Simulation summary

PET-OMat-S (machine-learned potential) predicts that ReGa₂ (P6₃/mmc, no. 194) has an atomic volume of 16.5 Å3/atom.
PET-OMat-S (machine-learned potential) gives NaS (Pm-3m) an atomic volume of 19.7 Å3/atom. In the lab, NaS (R-3m) shows a volume of 26.23 Å³/atom (diffraction).
DFT-PBEsol predicts that Ru₇Co (Amm2, no. 38) (+1% uniaxial strain along [001]) has an electronic density of states near the Fermi level (within about 0.2 eV) of 0.952 states/eV per atom, an E_strained − E_unstrained of 1.832 meV/atom and a tension-positive uniaxial stress of 4.669 GPa.
GFN1-xTB (tight binding) gives a 2D form of ordered WS₁.₅Se₀.₅ (-2% biaxial strain in its plane) a hole conductivity effective mass (directional harmonic mean) of 0.749 m_0, an E_strained − E_unstrained of 10.53 meV/atom and an average in-plane stress (tensile positive) of -2.925 N/m.
MS2 gives Ge₇Si₅ (R3, no. 146) (remark: doubtful: it includes the strain energy of another functional's geometry) a formation energy per atom of 0.04 eV atom⁻¹.
DFT-PBE gives Fe7Ge4 (P-6m2) (+0.5% biaxial strain in the (11-20) plane) an electronic density of states near the Fermi level (within about 0.4 eV) of 0.834 states/eV per atom, a spin polarisation near the Fermi level of -32.41 %, a maximum spin magnetic moment on a single atom of 2.385 μB, an E_strained − E_unstrained of 0.515 meV/atom and an avg. in-plane stress (+ = tension) of 1.187 GPa.
DFT-PBE predicts that Al₃Ti₂ (R-3m, no. 166) has an incompressibility of 95 GPa.
DFT-PBE predicts that tetragonal Sr₂MgWO₆ (-2% biaxial strain in the (001) plane) has an atomic volume of 12.5 Å3/atom.
DFT-PBEsol predicts that Co6RuPtC2 (P4/mmm) has a density of 10.78 g/cc, a mean nearest-neighbour distance of 2.009 angstrom, a unit cell dimension a of 3.723 angstrom, a cell length c of 7.487 angstrom and an avg. NN distance at the Co site (2 neighbors) of 1.868 angstrom.
DFT-PBE gives Li₄Nb₃Mn₃Te₂O₁₆ (Cm, no. 8) (remark: not the ground state; doubtful) an average electron effective mass of 2.15 m_0.
DFT-r2SCAN gives NaCoAsO₄ (R-3, no. 148) a net magnetic moment μ of 0.43 μ_B/atom.
DFT-PBE predicts that Ta₆AuPd (Pm-3, no. 200) has an electronic density of states near the Fermi level (within about 0.2 eV) of 1.185 states/eV per atom.
DFT-PBEsol predicts that Pt3Ge (C2/m) (at 3 GPa) has a distance from Ge to its farthest first-shell neighbor of 2.577 angstrom and a change in cell volume of -1.247 %.
DFT-HSE06 predicts that Zn2AsBr (P3m1) has a computed band gap of 0.00 eV.
PET-OMat-S+D3(BJ) (machine-learned potential) predicts that InB₃N₄ (Imm2, no. 44) has an atomic volume of 11.6 Å3/atom.
SevenNet-l3i5 (machine-learned potential) gives WSiC₂ (Pm, no. 6) an atomic volume of 11.7 Å3/atom.
DFT-PBE predicts that Cs₂SiCl₃I₃ (R3m, no. 160) has an average electron effective mass of 0.39 m_0.
DFT (LDA) predicts that BaH2 (Pnma) (+1.2% uniaxial strain along [100]) has a computed minimum direct energy gap of 3.077 eV.
DFT-PBEsol gives TiPtSi₂ (Pmmm, no. 47) a computed band gap of 0.00 eV.
DFT-PBEsol gives rhombohedral Sb (R-3m) (+0.5% uniaxial strain along [11-20]) a computed band gap of 0.00 eV. In the lab, unstrained Sb (amorphous) shows a band gap of 0.1 eV.
DFT-r2SCAN predicts that Ba2LaTaO6 (P4/mmm) has a formation energy per atom of -3.09 eV atom⁻¹.
DFT-r2SCAN predicts that ordered Mg₀.₅Zn₀.₅O (R-3m, no. 166) (-1% uniaxial strain along [0001]) has an E_strained − E_unstrained of 0.892 meV/atom and a tension-positive uniaxial stress of -2.988 GPa.
DFT-PBE gives Ba3ZrSn2O9 (P-3m1) (remark: doubtful) a hole conductivity effective mass (directional harmonic mean) of 1.095 m_0.
DFT-PBE predicts that PtAgCuCo (Pmmm, no. 47) has an atomic volume of 14.3 Å3/atom.